PtP2 (Pa-3), on the lattice of PtAs2 / PBE / Voigt-Reuss-Hill Poisson ratio ν_VRH 0.066 / longitudinal acoustic velocity (polycrystalline average) 4.812 km s⁻¹ / polycrystalline shear wave velocity 3.280 km s⁻¹ / Θ_D (elastic) 400.9 K
cubic SrZrO3 (Pm-3m) / PBE / Voigt-Reuss-Hill Poisson ratio ν_VRH 0.253 / longitudinal acoustic velocity (polycrystalline average) 7.260 km s⁻¹ / polycrystalline shear wave velocity 4.177 km s⁻¹ / Θ_D (elastic) 566.9 K; vs experiment: SrZrO3 (Pnma): Poisson's ratio 0.25
BaCl2 (Fm-3m, No. 225), on the lattice of SrCl2 / r²SCAN / Voigt-Reuss-Hill Poisson ratio ν_VRH 0.395 / longitudinal acoustic velocity (polycrystalline average) 4.478 km s⁻¹ / polycrystalline shear wave velocity 1.869 km s⁻¹ / Θ_D (elastic) 206.1 K
SiC (F-43m, No. 216), on the lattice of GeC / LDA / Voigt-Reuss-Hill Poisson ratio ν_VRH 0.059 / longitudinal acoustic velocity (polycrystalline average) 11.12 km s⁻¹ / polycrystalline shear wave velocity 7.616 km s⁻¹ / Θ_D (elastic) 1096 K; vs experiment: unstrained SiC (3C, F-43m): Debye temperature 1200 K (quoted as acoustic-phonon Debye temperature, approximate); unstrained SiC (beta, F-43m): Poisson's ratio 0.16 (ceramic, sintered, about 93% dense); unstrained SiC (cubic, F-43m): longitudinal speed of sound 11.2 km/s; unstrained SiC (phase not stated): transverse speed of sound 7.6 km/s (macroscopically isotropic)
cubic BaSnO3 / LDA / Voigt-Reuss-Hill Poisson ratio ν_VRH 0.242 / longitudinal acoustic velocity (polycrystalline average) 6.404 km s⁻¹ / polycrystalline shear wave velocity 3.734 km s⁻¹ / Θ_D (elastic) 515.6 K; vs experiment: Poisson's ratio 0.22 (cubic, ceramic), longitudinal speed of sound 6150 m/s (cubic perovskite), transverse speed of sound 3814 m/s (cubic, ceramic, ultrasonic pulse-echo), Debye temperature 497 K (single crystal, calorimetric, flux-grown, undoped)
zinc-blende CdTe (F-43m, No. 216) / r²SCAN / Voigt-Reuss-Hill Poisson ratio ν_VRH 0.341 / longitudinal acoustic velocity (polycrystalline average) 3.246 km s⁻¹ / polycrystalline shear wave velocity 1.595 km s⁻¹ / Θ_D (elastic) 162.9 K; vs experiment: Poisson's ratio 0.4, longitudinal speed of sound 3.35 km/s (zincblende), transverse speed of sound 1.7 km/s (zincblende, 300 K), Debye temperature 158 K (sphalerite, best fit to thermal property data)
ordered Al0.25In0.75N (Pm-3m, No. 221) / PBE / Voigt-Reuss-Hill Poisson ratio ν_VRH 0.244 / longitudinal acoustic velocity (polycrystalline average) 6.599 km s⁻¹ / polycrystalline shear wave velocity 3.838 km s⁻¹ / Θ_D (elastic) 552.4 K
Cs2GeF6 (Fm-3m) / PBE / Voigt-Reuss-Hill Poisson ratio ν_VRH 0.326 / longitudinal acoustic velocity (polycrystalline average) 2.434 km s⁻¹ / polycrystalline shear wave velocity 1.237 km s⁻¹ / Θ_D (elastic) 148.5 K
cubic perovskite GeTiO3 / PBEsol / Voigt-Reuss-Hill Poisson ratio ν_VRH 0.304 / longitudinal acoustic velocity (polycrystalline average) 7.999 km s⁻¹ / polycrystalline shear wave velocity 4.240 km s⁻¹ / Θ_D (elastic) 628.5 K
marshite (CuI) / PBE+D3 / Voigt-Reuss-Hill Poisson ratio ν_VRH 0.376 / longitudinal acoustic velocity (polycrystalline average) 3.332 km s⁻¹ / polycrystalline shear wave velocity 1.486 km s⁻¹ / Θ_D (elastic) 164.5 K; vs experiment: longitudinal speed of sound 2.797 km/s (zincblende, single crystal, 300 K, Hill average of single-crystal constants, ultrasonic pulse), Debye temperature 181 K (zincblende)
B2 RhAl / AM05 / Voigt-Reuss-Hill Poisson ratio ν_VRH 0.292 / longitudinal acoustic velocity (polycrystalline average) 6.518 km s⁻¹ / polycrystalline shear wave velocity 3.535 km s⁻¹ / Θ_D (elastic) 497.4 K
RbCl (Fm-3m, No. 225), on the lattice of KCl / r2SCAN+D3(BJ) / Voigt-Reuss-Hill Poisson ratio ν_VRH 0.382; vs experiment: unstrained RbCl (NaCl structure, Fm-3m): Poisson's ratio 0.298 (polycrystal, 298 K, Voigt-Reuss-Hill average of single-crystal constants, from single-crystal elastic constants)
cubic perovskite CaNbO3 / PBE / Voigt-Reuss-Hill Poisson ratio ν_VRH 0.333 / longitudinal acoustic velocity (polycrystalline average) 7.648 km s⁻¹ / polycrystalline shear wave velocity 3.827 km s⁻¹ / Θ_D (elastic) 542.9 K
ScN (Fm-3m), on the lattice of InN / PBE / Voigt-Reuss-Hill Poisson ratio ν_VRH 0.153 / longitudinal acoustic velocity (polycrystalline average) 8.221 km s⁻¹ / polycrystalline shear wave velocity 5.261 km s⁻¹ / Θ_D (elastic) 731.1 K; vs experiment: unstrained ScN (Fm-3m): Debye temperature 721 K
β-LiAg (Pm-3m, No. 221) / PBEsol / Voigt-Reuss-Hill Poisson ratio ν_VRH 0.364
cubic perovskite PbHfO3 / PBEsol / Voigt-Reuss-Hill Poisson ratio ν_VRH 0.278 / longitudinal acoustic velocity (polycrystalline average) 5.531 km s⁻¹ / polycrystalline shear wave velocity 3.067 km s⁻¹ / Θ_D (elastic) 422.3 K
SiGe7 (P-43m) / LDA / Voigt-Reuss-Hill Poisson ratio ν_VRH 0.201 / empirically estimated Vickers hardness 8.690 GPa / longitudinal acoustic velocity (polycrystalline average) 5.447 km s⁻¹ / polycrystalline shear wave velocity 3.333 km s⁻¹ / Θ_D (elastic) 394.0 K
ZnTe (F-43m, No. 216) / r²SCAN / Voigt-Reuss-Hill Poisson ratio ν_VRH 0.283 / longitudinal acoustic velocity (polycrystalline average) 3.856 km s⁻¹ / polycrystalline shear wave velocity 2.121 km s⁻¹ / Θ_D (elastic) 230.2 K; vs experiment: Poisson's ratio 0.31, longitudinal speed of sound 3.8 km/s (298 K), Debye temperature 220 K (from elastic constants, from measured elastic constants)
K4SnS4 (P-43m) / LDA / Voigt-Reuss-Hill Poisson ratio ν_VRH 0.329 / longitudinal acoustic velocity (polycrystalline average) 3.923 km s⁻¹ / polycrystalline shear wave velocity 1.978 km s⁻¹ / Θ_D (elastic) 217.4 K
cubic CsCaCl3 / PBE / Voigt-Reuss-Hill Poisson ratio ν_VRH 0.265 / longitudinal acoustic velocity (polycrystalline average) 3.850 km s⁻¹ / polycrystalline shear wave velocity 2.177 km s⁻¹ / Θ_D (elastic) 225.5 K
BaSrHf2O6 (Fm-3m, No. 225) / WC / Voigt-Reuss-Hill Poisson ratio ν_VRH 0.240 / longitudinal acoustic velocity (polycrystalline average) 6.361 km s⁻¹ / polycrystalline shear wave velocity 3.723 km s⁻¹ / Θ_D (elastic) 509.0 K
B2 AlCo / r²SCAN / Voigt-Reuss-Hill Poisson ratio ν_VRH 0.226 / longitudinal acoustic velocity (polycrystalline average) 7.720 km s⁻¹ / polycrystalline shear wave velocity 4.594 km s⁻¹ / Θ_D (elastic) 676.4 K; vs experiment: Debye temperature 630 K (calorimetric, adiabatic low-temperature calorimetry)
ZB GaAs / PBE+D3 / Voigt-Reuss-Hill Poisson ratio ν_VRH 0.238 / empirically estimated Vickers hardness 6.221 GPa / longitudinal acoustic velocity (polycrystalline average) 4.815 km s⁻¹ / polycrystalline shear wave velocity 2.823 km s⁻¹ / Θ_D (elastic) 326.6 K; vs experiment: Poisson's ratio 0.25, Knoop hardness 750 kgf/mm² (300 K), longitudinal speed of sound 5150 m/s, transverse speed of sound 3.35 km/s (300 K), Debye temperature 344 K (cubic)
AuCu3-type YSn3 (Pm-3m, No. 221) / PBEsol / Voigt-Reuss-Hill Poisson ratio ν_VRH 0.352 / longitudinal acoustic velocity (polycrystalline average) 3.576 km s⁻¹ / polycrystalline shear wave velocity 1.708 km s⁻¹ / Θ_D (elastic) 195.8 K; vs experiment: Debye temperature 210 K (calorimetric)
VFeP (F-43m, No. 216) / PBEsol / Voigt-Reuss-Hill Poisson ratio ν_VRH 0.283 / longitudinal acoustic velocity (polycrystalline average) 7.952 km s⁻¹ / polycrystalline shear wave velocity 4.372 km s⁻¹ / Θ_D (elastic) 626.9 K
CdZnGa4O8 (F-43m, No. 216) / PBEsol / Voigt-Reuss-Hill Poisson ratio ν_VRH 0.339 / longitudinal acoustic velocity (polycrystalline average) 6.466 km s⁻¹ / polycrystalline shear wave velocity 3.195 km s⁻¹ / Θ_D (elastic) 480.4 K
AlRuO3 (Pm-3m, No. 221) / r²SCAN (remark: not the ground state) / Voigt-Reuss-Hill Poisson ratio ν_VRH 0.271 / longitudinal acoustic velocity (polycrystalline average) 7.882 km s⁻¹ / polycrystalline shear wave velocity 4.418 km s⁻¹ / Θ_D (elastic) 682.7 K
In3GaP4 (P-43m) / PBE / Voigt-Reuss-Hill Poisson ratio ν_VRH 0.267 / empirically estimated Vickers hardness 5.262 GPa / longitudinal acoustic velocity (polycrystalline average) 4.946 km s⁻¹ / polycrystalline shear wave velocity 2.790 km s⁻¹ / Θ_D (elastic) 316.2 K
B20 RuSi / PBEsol / Voigt-Reuss-Hill Poisson ratio ν_VRH 0.294 / longitudinal acoustic velocity (polycrystalline average) 6.721 km s⁻¹ / polycrystalline shear wave velocity 3.627 km s⁻¹ / Θ_D (elastic) 513.4 K
cubic WO3 / r²SCAN / Voigt-Reuss-Hill Poisson ratio ν_VRH 0.274 / longitudinal acoustic velocity (polycrystalline average) 7.914 km s⁻¹ / polycrystalline shear wave velocity 4.415 km s⁻¹ / Θ_D (elastic) 610.2 K; vs experiment: WO3 (phase not stated): Debye temperature 380 K (1 to 55 K, calorimetric, heat capacity)
Ca6AuSiN2 (Fm-3m, No. 225) / r²SCAN / Voigt-Reuss-Hill Poisson ratio ν_VRH 0.234 / longitudinal acoustic velocity (polycrystalline average) 5.518 km s⁻¹ / polycrystalline shear wave velocity 3.250 km s⁻¹ / Θ_D (elastic) 382.2 K
zinc-blende InP / PBE / Voigt-Reuss-Hill Poisson ratio ν_VRH 0.276 / empirically estimated Vickers hardness 4.728 GPa / longitudinal acoustic velocity (polycrystalline average) 4.700 km s⁻¹ / polycrystalline shear wave velocity 2.616 km s⁻¹ / Θ_D (elastic) 291.1 K; vs experiment: Poisson's ratio 0.37 (zincblende, single crystal, 300 K, stress and strain within (111) plane, derived from measured elastic constants, ultrasound velocity), microindentation hardness 540 kgf/mm², longitudinal speed of sound 5.13 km/s (zincblende, 300 K), transverse speed of sound 3.103 km/s (zincblende, 300 K, one of two shear modes), Debye temperature 425 K